First-principles data

PBEsol run on TiMoAl4 (space group Amm2), +1% biaxial strain in the (010) plane finished: lattice constant a = 3.992 Å, lattice constant b = 3.807 Å, lattice constant c = 12.12 Å, density = 4.540 g/cm³, mean distance to the nearest neighbour = 2.668 Å, shortest distance from Al to its first shell of neighbours = 2.649 Å
r²SCAN run on TaNbO5 (space group Pm) (remark: doubtful) finished: hole mass (harmonic mean over directions) = 2.136 m_e
PBE run on Y2O3 (space group No. 164), cell parameters taken from La2O3 finished: calculated band gap = 3.36 eV [experiment: unstrained Y2O3 (bixbyite, Ia-3): band gap = 5.5 eV]
SevenNet-l3i5 (machine-learned potential) run on Co4Pd (space group Cmcm), -1.5% uniaxial strain along [100] finished: energy relative to the unstrained cell = 1.019 meV/atom, uniaxial stress, positive in tension = -1.884 GPa
r²SCAN run on Ga2AlLi3S3Se3 (space group No. 8) (remark: doubtful) finished: hole mass (harmonic mean over directions) = 0.429 m_e
LDA run on Pb2CoMnLa2 (space group No. 115) finished: calculated band gap = 0.00 eV
PBE run on Co2Fe2Ni (space group I4mm) finished: energy of formation = 0.01 eV per atom
PBE run on Pb6OSe5 (space group C2/m) (remark: doubtful) finished: mean electron mass = 0.11 electron masses
PBEsol run on Ti5Ge3 (space group No. 193), +2% biaxial (0001) strain at constant perpendicular cell length finished: mean distance to the nearest neighbour = 2.604 Å, shortest distance from Ge to its first shell of neighbours = 2.613 Å, longest distance from Ge to its first shell of neighbours = 3.087 Å
PBEsol run on hcp Pd finished: density of states within about 0.2 eV of the Fermi level = 2.307 states/eV per atom, shear modulus (Hill average) = 44.27 GPa, Young's modulus (Hill average) = 123.8 GPa, elastic constant C11 = 276.4 GPa, elastic constant C12 = 192.2 GPa, elastic constant C13 = 148.1 GPa [experiment: Pd (Fm-3m): shear modulus = 43 GPa (polycrystal, coarse-grained, fully dense); Pd (fcc, Fm-3m): Young's modulus = 115 GPa (293 K, static)]
PBE run on TaYO4 (space group No. 115) finished: hole mass (harmonic mean over directions) = 1.336 m_e
SevenNet-0+D3(BJ) (machine-learned potential) run on zinc-blende LiI finished: volume = 30.8 Å³ per atom [experiment: LiI (Fm-3m): volume = 27.00 Å³/atom (diffraction)]
PBEsol run on Na2LiAlH6 (space group Fm-3m), -2% uniaxial strain along [110] finished: lowest optical phonon at the zone centre (negative if imaginary) = -313.6 cm⁻¹, mean electronic relative permittivity = 3.775, long-wavelength refractive index (mean over directions) = 1.943
PBEsol run on Al2ScBiO6 (space group No. 121), pressure: 2 GPa finished: change in volume = -0.958 %
r²SCAN run on HfGe2SiO8 (space group No. 12) finished: calculated band gap = 3.07 eV
LDA run on BAlPSb (space group No. 156) finished: density of states within about 0.2 eV of the Fermi level = 0.350 states/eV per atom, mean Fermi velocity = 8.652 10⁵ m/s
r²SCAN0 run on ScGa5N6 (space group No. 156) finished: calculated band gap = 4.02 eV
MACE-MPA-0 (machine-learned potential) run on ZrTi2Si2 (space group No. 139) finished: elastic constant C44 = 84.55 GPa, Poisson's ratio (Hill average) = 0.356
LDA run on GaAs, freestanding sheet finished: electron affinity = 5.30 eV
PET-OMat-S (machine-learned potential) run on delta-Al3Pd2, +1.5% (11-20) biaxial strain finished: volume = 16.5 Å³ per atom
HSE06 run on anatase-type SnO2 (space group I41/amd) finished: calculated band gap = 3.29 eV [experiment: SnO2 (rutile, P42/mnm): band gap = 3.7 eV (0 K)]
MACE-MPA-0+D3(BJ) (machine-learned potential) run on Ta2LiNaO6 (space group No. 155) finished: energy of formation = -2.87 eV per atom
PBEsol run on TiSiO4 (space group No. 22) finished: bulk modulus = 81 GPa
PBE run on Zn4GeSiO8 (space group No. 82) finished: mean electron mass = 0.30 electron masses
PBE+D3(BJ) run on CuAgCl2 (space group No. 115) finished: mean electron mass = 0.29 electron masses
PBE run on PtCo3Tm2Si4 (space group No. 115) finished: volume = 15.0 Å³ per atom
PBE run on BiLiBr4, freestanding sheet, strained +0.5% along both in-plane axes finished: ionization potential = 7.06 eV
SevenNet-0 (machine-learned potential) run on RuCu2Al (space group F-43m) (remark: without LO-TO splitting) finished: top optical phonon = 277 cm⁻¹
r²SCAN run on KTl2AsO4 (space group I-42m) (remark: without LO-TO splitting) finished: top optical phonon = 783 cm⁻¹
SCAN run on CuCa2O3 (space group No. 71), shear strain of +3.6% between the [001] and [100] directions finished: density of states within about 0.2 eV of the Fermi level = 0.116 states/eV per atom
PBEsol run on Ti7ZrN8 (space group No. 12), -1% (001) biaxial strain finished: longest distance from Zr to its first shell of neighbours = 2.180 Å, strain normal to the (001) plane = 0.730 %
SevenNet-l3i5 (machine-learned potential) run on SnCe2O6 (space group No. 164) finished: lowest optical phonon at the zone centre (negative if imaginary) = 78.54 cm⁻¹